Calculated properties

crystal, symmetry, case, functional, result, observed
alpha-V2O5, Pmmn, -, r²SCAN+rVV10, stiffness coefficient c11 270 GPa; stiffness coefficient c12 131 GPa; stiffness coefficient c13 41.6 GPa; stiffness coefficient c22 221 GPa; stiffness coefficient c23 57.0 GPa; stiffness coefficient c33 48.5 GPa, -
CeFeCl6, C2/m, -, r²SCAN+U+rVV10, occupation n_5d per Ce atom 1.9; occupation n_4f per Ce atom 1.0; centre of gravity of the occupied Ce 4f states with respect to the top of the valence band -1.54 eV; occupation n_3d per Fe atom 6.2; centre of gravity of the occupied Fe 3d states with respect to the top of the valence band -3.63 eV; occupation n_3p per Cl atom 5.4, -
C10H7Br3N2O, P-1, -, r²SCAN+rVV10, EFG tensor eigenvalue Vzz for O 23.1 ×10²¹ V/m²; asymmetry parameter η of the O EFG tensor 0.83; magnitude of CQ(O) 14.3 MHz; max. NQR freq. (O) 3.90 MHz, -
LaSc2O2N, P-3m1, -, r²SCAN, luminous transmittance T_lum for a 10 nm thin film 72 %; spectral width of the hyperbolic regime 0.00 eV; average interband contribution to Im(ε) in the 800–2500 nm range 30, -
BaAg2SiTe2S2, C2, -, r²SCAN+rVV10, stiffness coefficient c11 67.2 GPa; stiffness coefficient c12 27.7 GPa; stiffness coefficient c13 33.0 GPa; stiffness coefficient c22 45.9 GPa; stiffness coefficient c23 38.2 GPa; stiffness coefficient c33 66.5 GPa, -
Ba2UO5, C2/c, -, r²SCAN, volume 18 Å^3/atom, -
LiMnF5, Pmmn, -, HSE, computed bandgap energy 3.8 eV, -
strontium molybdate(VI), C2/m, -, r²SCAN, mean Bader effective charge QB of Sr 1.70 e; mean Bader effective charge QB of Mo 2.72 e; mean Bader effective charge QB of O -1.10 e, -
RbPbCo2Br8, R-3, -, r²SCAN+U+rVV10, average Bader volume per Rb atom 31.0 Å³; average Bader volume per Pb atom 23.2 Å³; average Bader volume per Co atom 13.7 Å³; average Bader volume per Br atom 37.2 Å³, -
Sr4Mg3Zn, P4/mmm, -, r²SCAN, bulk modulus 22 GPa, -
Ru2CrGa, Fm-3m, Ru-99 Moessbauer spectrometry, r²SCAN, isomeric shift of ruthenium referred to Ru metal -0.32 mm/s; quadrupole coupling eQV_zz at the Ru site 0.04 mm/s; EFG tensor eigenvalue Vzz for Ru 0.49 ×10²¹ V/m²; asymmetry parameter η of the Ru EFG tensor 0.00, -
Ba5Al5Sn, P-6m2, -, r²SCAN, N(EF) 0.32 per eV per atom, -
La7Co4InGe12, P4/m, -, r²SCAN, volume 21 Å^3/atom, -
NaRuF5, C2/c, -, r²SCAN shifted to the HSE06 gap, n∞ 1.62; electronic contribution to the dielectric constant 2.61; index of refraction at 589 nm 1.66; static electronic birefringence 0.082; Δn at 589 nm 0.140; Abbe value 16, -
CsAg2VO4, I-42m, -, r²SCAN, ab-plane hole mass 2.5 m0; c-axis hole effective mass 0.91 m0, -
Rb4IrO6, R-3c, -, r²SCAN, magnetization M 0.1 μ_B/atom, -
C26H30N2NiO4P2S4, P-1, -, r²SCAN+rVV10 shifted to the HSE06 gap, "refractive index (589 nm, 13° from c) 1.75; 589 nm refractive index along an indicatrix axis inclined at 49° to a 1.91; 589 nm refractive index along an indicatrix axis inclined at 41° to a 1.95", -
SrNiSi, P21/c, -, r²SCAN, bulk modulus 53 GPa, -
Ni7SbP2, I4/mmm, -, r²SCAN, interband part of Im ε(ω) at a photon energy of 0.5 eV 59; interband part of Im ε(ω) at a photon energy of 0.75 eV 56; interband part of Im ε(ω) at a photon energy of 1 eV 23; interband part of Im ε(ω) at a photon energy of 1.25 eV 24; interband part of Im ε(ω) at a photon energy of 1.5 eV 21; interband part of Im ε(ω) at a photon energy of 2 eV 16, -
GdPt2, Fd-3m, -, r²SCAN, volume 19 Å^3/atom, volume = 18.54 Å³/atom (diffraction)
TiIrGe, P-62c, -, r²SCAN, EFG tensor eigenvalue Vzz for Ti -3.05 ×10²¹ V/m²; asymmetry parameter η of the Ti EFG tensor 0.32; magnitude of CQ(Ti) 18.2 MHz; max. NQR freq. (Ti) 3.86 MHz; EFG tensor eigenvalue Vzz for Ge 4.17 ×10²¹ V/m²; asymmetry parameter η of the Ge EFG tensor 0.80, -
CaIrPtAl2, P4/nmm, -, r²SCAN, volume 18 Å^3/atom, -
ScRh2Sb, I4/mmm, -, r²SCAN, R(450 nm) 46 %; R(550 nm) 52 %; R(633 nm) 54 %; R(650 nm) 54 %, -
Li6FeV(CO3)2(PO4)2, Pm, -, r²SCAN+U shifted to the HSE06 gap, "refractive index along the b axis at 589 nm 1.60; 589 nm refractive index along an indicatrix axis inclined at 32° to a 1.66; refractive index (589 nm, 25° from c) 1.69", -